Simulation summary

According to GGA-PBE, Ti4AgCu3 (Amm2) (+2% biaxial strain in (001), no Poisson relaxation) has a calculated band gap of 0.0 eV.
At the GGA-PBE level, a free-standing 2D crystal of WS2 (same cell size and shape as WSe2) shows a lowest optical phonon at the zone centre (negative if imaginary) of 273.0 cm⁻¹.
At the PBE+D3 level, LuNaSSe (I41md) (+1.5% [110] uniaxial strain, lateral dimensions fixed) shows a mean electron effective mass of 0.37 m_e.
According to SevenNet-0 (machine-learned potential), LuPd3 (Pm-3m) has a lowest optical phonon at the zone centre (negative if imaginary) of 84.98 cm⁻¹.
At the PBE+D3(BJ) level, Ag2Al3 (P-3m1) shows a volume of 18 Å³/atom.
At the optB88-vdW level, Mn2OS (P-6m2) (at 10 GPa) shows a density of states within about 0.2 eV of the Fermi level of 0.616 states/eV per atom, a mean Fermi velocity of 2.705 10⁵ m/s, a spin polarisation near the Fermi level of -59.90 % and a largest spin moment on one atom of 2.176 μB.
According to r2SCAN+D3(BJ), ordered W0.5Mo0.5S1.5Se0.5 (Cm) (+0.75% (100) biaxial strain) has a lattice constant a of 12.62 Å, a lattice constant b of 3.227 Å, a lattice constant c of 5.588 Å, a density of 6.708 g/cm³, a mean distance to the nearest neighbour of 2.427 Å and a shortest distance from W to its first shell of neighbours of 2.402 Å.
Measurements on GeS (Pnma) find a = 10.47, b = 3.641, c = 4.297 Å (diffraction, on the paper's own axes). Measurements on unstrained GeS (orthorhombic, B16 type, Pnma) find a density of 4.2 g/cm³. At the rev-vdW-DF2 level, α-GeS (-2% [001] uniaxial strain) shows a lattice constant a of 10.59 Å, a lattice constant b of 3.716 Å, a lattice constant c of 4.191 Å, a density of 4.216 g/cm³, a mean distance to the nearest neighbour of 2.455 Å and a shortest distance from Ge to its first shell of neighbours of 2.455 Å.
At the r2SCAN+D3(BJ) level, Sr2CuO2I2 (I4/mmm) (remark: doubtful) shows a density of states within about 0.2 eV of the Fermi level of 0.136 states/eV per atom.
At the MACE-MPA-0 (machine-learned potential) level, AlGaPN (Pm) shows a shear modulus (Hill average) of 52.85 GPa, a Young's modulus (Hill average) of 135.2 GPa, a Poisson's ratio (Hill average) of 0.279, a Vickers hardness (empirical estimate) of 7.980 GPa, a longitudinal speed of sound in a polycrystal of 6.683 km/s and a transverse speed of sound in a polycrystal of 3.702 km/s.
Measurements on unstrained Fe2S3O12 (R-3) find a volume of 12.75 Å³/atom (diffraction). According to MACE-MPA-0 (machine-learned potential), rhombohedral Fe2S3O12 (-2% (0001) biaxial strain) has a volume of 13 Å³/atom.
According to LDA, BiI3 (P-3) (+1.2% (0001) biaxial strain) has a mean electron effective mass of 0.51 m_e.
According to r2SCAN+rVV10, AgAlTe2 (Amm2) (remark: doubtful: it includes the strain energy of another functional's geometry) has a formation energy of -0.2 eV/atom.
In the lab, CuMnO2 (triclinic, magnetically ordered, P-1) at ambient pressure shows an ordered moment of 3.05 μB (powder, for Mn, earlier neutron diffraction). At the PW91 level, CuMnO2 (P4/mmm) (at 6 GPa) shows a density of states within about 0.4 eV of the Fermi level of 0.424 states/eV per atom and a largest spin moment on one atom of 3.949 μB.
At the LDA level, ordered Sn0.25Ge0.75Se0.5Te0.5 (Pm) (remark: doubtful: the gap is so narrow that the bands may be inverted) shows a mean electron effective mass of 0.20 m_e.
At the optB88-vdW level, LiMgAgSn (F-43m) (remark: without LO-TO splitting) shows a highest zone-center phonon frequency of 308 cm-1.
According to GGA-PBEsol, wurtzite LiF (+1% (11-20) biaxial strain) has a strain normal to the (11-20) plane of -1.024 %.
At the GGA-PBEsol level, ordered Ta0.5Nb0.5N (Amm2) shows a density of 12.00 g/cm³ and a mean distance to the nearest neighbour of 2.193 Å.
At the MACE-MPA-0 (machine-learned potential) level, Cd6S5Se (P3m1) (+0.8% (10-10) biaxial strain) shows a volume of 27 Å³/atom.
At the r2SCAN+D4 level, CsCaH3 (Pm-3m) (+1% (111) biaxial strain) shows a lowest optical phonon at the zone centre (negative if imaginary) of 113.5 cm⁻¹, a mean electronic relative permittivity of 3.215, a long-wavelength refractive index (mean over directions) of 1.793 and a birefringence (extraordinary less ordinary index) of 0.000.
At the PET-OMat-S (machine-learned potential) level, HfTiSi2 (R-3m) shows a formation energy of -0.5 eV/atom.
According to LDA, CoHg3O4 (Cm) has a density of states within about 0.4 eV of the Fermi level of 0.401 states/eV per atom and a largest spin moment on one atom of 1.625 μB.
At the PW91 level, Mg3Lu (Pm-3m) shows a density of states within about 0.2 eV of the Fermi level of 0.781 states/eV per atom and a mean Fermi velocity of 5.412 10⁵ m/s.
According to GGA-PBE, CsLaCl4 (R-3m) (at 6 GPa) has a volume of 29 Å³/atom.
At the SevenNet-l3i5 (machine-learned potential) level, Ni2Cu3Al5 (P4/mmm) (remark: doubtful: it relaxed to a cell whose proportions differ from the given one's by over 8%) shows an elastic constant C44 of 39.79 GPa.
At the r2SCAN+rVV10 level, FeTi2S2Se2 (C2/m) shows a density of states within about 0.2 eV of the Fermi level of 0.543 states/eV per atom.
At the PET-MAD-S 1.6 (machine-learned potential) level, ReMoWS9 (P3m1) shows a volume of 26 Å³/atom.
At the RPBE+SOC level, Pd (Fm-3m) (at 5 GPa) shows a density of states within about 0.2 eV of the Fermi level of 1.989 states/eV per atom and a mean Fermi velocity of 2.970 10⁵ m/s.
According to r²SCAN, ordered InGa0.5Al0.5O3 (P-6m2) (-0.75% (0001) biaxial strain) (remark: doubtful) has a hole mass (harmonic mean over directions) of 2.005 m_e.
According to GGA-PBEsol, PtNiGeSi (Pm) has a volume of 14 Å³/atom.
In experiments on unstrained Mg2Ni (P6222), the volume is 17.25 Å³/atom (diffraction). At the EAM (force field) level, hexagonal Mg2Ni (P6222) (-1.2% (11-20) biaxial strain) (remark: doubtful: it relaxed to a cell whose proportions differ from the given one's by over 8%) shows a volume of 19 Å³/atom.
According to GGA-PBE, Sn5As3 (R3m) has a density of 6.504 g/cm³, a mean distance to the nearest neighbour of 2.837 Å, a lattice constant a of 8.320 Å, a lattice constant c of 10.46 Å and a mean distance from the Sn site to its first shell of neighbours of 2.964 Å.